Calculated properties

Nb2W5Ta in #139 was studied in r²SCAN, where its volumetric mass density equals 16.13 g/cm³, its nearest-neighbor distance averaged over all atoms equals 2.780 Å, its lattice parameter along the a axis equals 6.421 Å, its lattice parameter c equals 6.420 Å and its mean bond length between the Nb site and its 8 nearest neighbours equals 2.780 Å. Within PBEsol+U, ZnCdMg2Se4 in #25 (remark: doubtful) is found to have a hole conductivity effective mass (directional harmonic mean) of 0.399 mₑ. Within LDA, BiLi2RbBr3Cl3 in #1 (+1% biaxial strain in the (100) plane) is found to have a strain energy of 0.555 meV per atom and a direction-averaged in-plane stress σ_ip (positive for tension) of 0.292 GPa. InTe (indium monotelluride) in #71 was studied in PET-OMAD-S (machine-learned potential), where its V/N equals 29 Å3/atom. In the lab, InTe (Fm-3m) shows a volume of 29.22 Å³/atom (diffraction). Zn2SnMg2O5 in #160 was studied in MACE-MPA-0 (machine-learned potential) (remark: without LO-TO splitting), where its top zone-centre optical mode equals 550 cm^-1. Ni2DyO6 in #162 was studied in PBEsol+SOC, where its magnetic moment per atom equals 0.6 Bohr magnetons per atom. AlScN2 in #160 was studied in r²SCAN, where its formation enthalpy equals -1.6 eV/atom. Zn2HgCd2Se5 in #160 was studied in HSE, where its electron effective mass equals 0.09 mₑ. CuAg7Ge in Imm2 was studied in SevenNet-0 (machine-learned potential), where its bulk modulus K equals 90 GPa. Within MS1, MnTiF6 (manganese hexafluorotitanate) in #2 is found to have a largest single-site spin moment (m_max) of 4.592 μB. Co2LuGe2 in #139 was studied in GGA-PBEsol (remark: without LO-TO splitting), where its top zone-centre optical mode equals 320 cm^-1. Within r²SCAN, NiCo3Te8 in #148 is found to have a V/N of 21 Å3/atom.